Computed values

When ScO (Fm-3m) is calculated with r²SCAN, the density is 4.61 g/cm3, the E_compound − E_competing phases is 98 meV atom⁻¹, the cohesion energy is 6.55 eV atom⁻¹ and the electronic DOS g(E_F) is 0.45 per eV per atom. We ran PBEsol on Ba₄AgPbP (P4/mmm, no. 123) and found that its atomic volume is 35.5 A^3/atom. We ran HSE06 on LiRhF₄ (I4₁md, no. 109) and found that its calculated energy band gap is 3.75 eV. We ran HSE06 on SnI (R3̄m, no. 166) and found that its calculated lowest direct bandgap is 0.05 eV. When BaCa₂Ti₂H₁₄ (I4/mmm, no. 139) is calculated with r²SCAN, the atomic volume is 9.7 A^3/atom. We ran r²SCAN on Au2MnIn (Fm-3m) and found that its density is 13.00 g/cm3, its E_compound − E_competing phases is 67 meV atom⁻¹, its cohesion energy is 3.37 eV atom⁻¹ and its electronic DOS g(E_F) is 0.36 per eV per atom. We ran HSE06 on NaBCNH₃ (P3̄m1, no. 164) and found that its calculated energy band gap is 6.73 eV. When ReTeS (F4̄3m, no. 216) is calculated with r2SCAN+rVV10, the ε_s is 16.2. We ran r2SCAN+rVV10 on ScCu₂Si₂ (I4/mmm, no. 139) and found that its density is 5.27 g/cm3, its E_compound − E_competing phases is -36 meV atom⁻¹, its cohesion energy is 4.96 eV atom⁻¹ and its electronic DOS g(E_F) is 0.20 per eV per atom. When AgNbO₃ (Ima2, no. 46) is calculated with r²SCAN, the magnetic moment is 0.00 μB per atom. We ran r²SCAN on TbH₃ (Fm3̄m, no. 225) and found that its atomic volume is 8.7 A^3/atom. When RbScP₂O₇ (R3m, no. 160) is calculated with r²SCAN, the pressure coefficient of the highest zone-center phonon frequency is 8.20 cm⁻¹ per GPa, the mode Grüneisen parameter γ_i for the highest zone-centre optical mode is 0.82, the pressure coefficient of the highest-frequency Raman-active mode is 8.20 cm⁻¹ per GPa, the minimum Grüneisen parameter of zone-center modes above 50 cm⁻¹ is -4.82, the bulk modulus under hydrostatic pressure is 113 GPa and the highest Γ-point phonon frequency without LO–TO splitting is 1122 cm^-1. We ran r²SCAN on ZnGaON (Pmc21) and found that its electron effective mass is 0.18 m_e. When RuSi₃As₃ (Cm, no. 8) is calculated with r²SCAN, the formation energy from the elements is -0.17 eV atom⁻¹. We ran PBEsol, harmonic on BaIn₂Pb₂ (I4/mmm, no. 139) (element: Ba) and found that its PBEsol frequency of the lowest zone-center optical mode (imaginary given as negative) is 27 cm^-1, its PBEsol wavenumber of the highest mode at q = 0 with no LO-TO correction is 162 cm^-1, its lowest phonon frequency at cell-doubling q-points (PBEsol, negative if imaginary) is 23 cm^-1, its GGA-PBEsol frequency of the leading phonon instability (negative, 0 if absent) is 0 cm^-1, its ω_max (PBEsol phonons) is 166 cm^-1 and its mean vibrational frequency calculated with the PBEsol functional is 73 cm^-1. We ran r²SCAN on Y₃TcRu₂ (P3̄m1, no. 164) and found that its maximum local moment m_max is 0.63 μ_B, its magnetisation μ_0M is 0.09 T, its abs(P(E_F)) is 39 % and its lowest energy among non-FM spin configurations, referenced to FM is 9 meV per magnetic atom. We ran r2SCAN's bands with HSE06's correction to the gap (with spin-orbit coupling) on ordered Hf₀.₅Zr₀.₅NI (Pmm2, no. 25) (temperature: 300, carriers: holes, doping: 19) and found that its calculated band gap including spin-orbit coupling is 2.26 eV. When LiTiIn4 (Pmmm) is calculated with r²SCAN, the formation energy from the elements is -0.10 eV atom⁻¹. When (NO₂)AgF₄ (P1̄, no. 2) is calculated with the Bethe-Salpeter equation (on r2SCAN's bands), the BSE binding energy of the lowest singlet exciton is 3.369 eV and the ΔE_ST is 453.7 meV. We ran r2SCAN, of the electrons alone, at long wavelengths on Ca3GeBr2 (Immm) and found that its double refraction is 0.601 and its refractive index is 2.778. We ran PBE on ZrNi₄Be₈ (I4/mmm, no. 139) and found that its signed spin polarisation of the current (majority +, minority −) is 0.0 % and its plasma frequency anisotropy ω_p,max/ω_p,min is 1.19. We ran r²SCAN on ordered InSe₀.₅S₀.₅ (R3̄m, no. 166) and found that its minimum plasma frequency over polarization directions is 6.25 eV, its α_sol (flat surface) is 37 % and its −Re(ε)/Im(ε) at a wavelength of 633 nm is 0.00. We ran r2SCAN, of the electrons alone on PbHgBr₄ (C2/m, no. 12) and found that its double refraction is 0.305 and its refractive index is 2.167. We ran HSE06 on Tl(CN)₂ (I4₁/a, no. 88) and found that its calculated lowest direct bandgap is 6.21 eV. When BaSb₂O₄ (P2₁/m, no. 11) is calculated with HSE06, the calculated lowest direct bandgap is 4.27 eV. When β-P₄S₅ is calculated with r²SCAN, the magnetic moment is 0.00 μB per atom. When BaThO₃ (Imma, no. 74) is calculated with r2SCAN+rVV10, the min. optical phonon freq. is 60 cm^-1, the highest phonon frequency at Γ with the non-analytical term correction is 699 cm^-1 and the summed width of the hyperbolic frequency windows is 253 cm^-1. We ran r²SCAN on W₂B (I4/mcm, no. 140) and found that its magnetic moment is 0.00 μB per atom. We ran r2SCAN+rVV10 on NaSnP (P6₃mc, no. 186) and found that its density is 3.80 g/cm3, its E_compound − E_competing phases is -40 meV atom⁻¹ and its cohesion energy is 3.11 eV atom⁻¹. When MoN (P63mc) is measured, the volume is 10.01 Å³/atom (diffraction). When MoN (I4₁md, no. 109) (spin polarisation off) is calculated with r²SCAN, the atomic volume is 10.1 A^3/atom. We ran HSE06 on Ra₂CaCl₆ (P6̄2m, no. 189) and found that its calculated lowest direct bandgap is 5.44 eV. When Li₂Y₂S₃ (R3̄m, no. 166) (wavelength: 633, thickness: 10) is calculated with PBEsol, for the best-conducting or the mean polarisation, the E_pl of the lowest plasmon mode (best-conducting or average polarization) is 2.63 eV.